Calculated properties

crystal, symmetry, method, result, expt.
CaHf(BO3)2, "R-3, no. 148", r²SCAN, in-plane electron effective mass m*ab 1.5 m₀; electron effective mass along c 2.5 m₀, -
Ta2O5 (ditantalum pentoxide), "C2/m, no. 12", r²SCAN, calculated Eg^dir (with SOC) 3.81 eV, "Ta2O5 (Amm2): band gap = 4.0 eV (powder, diffuse reflectance)"